First-principles data

Formula; Symmetry; Case; Method; Result; experiment
In; Im-3m; -; PBE; bulk modulus B 31 GPa; In (I4/mmm): bulk modulus = 41.9 GPa
ZrHfO4; No. 7; (001) plane strained biaxially by -0.5%; PBEsol; computed smallest valence-to-conduction band gap at the same k-point 4.186 eV; -
GeZr3O8; No. 166; -; PBEsol; mean atomic volume 10 Å^3/atom; GeZr3O8 (I-42m): volume = 10.91 Å³/atom (diffraction)
ZrGe2SiS8; No. 12; -; LDA; mean atomic volume 18 Å^3/atom; -